Stillinger-Weber (force field) gives Hg7S6Se (R3m) a mean atomic volume of 25.5 Å3/atom.

PET-OMat-S (machine-learned potential) predicts that SrPd5 (P6/mmm) has a mean atomic volume of 19.1 Å3/atom. When it is measured, the volume is 18.66 Å³/atom (diffraction).

PET-MAD-S 1.6 (machine-learned potential) gives ordered Ba0.5Sr0.5F2 (P4/nmm) (2 + 2 superlattice) a mean atomic volume of 17.9 Å3/atom.

r2SCAN+SOC predicts that MgLi2SnSe3Te (Cm) has a mean atomic volume of 27.2 Å3/atom.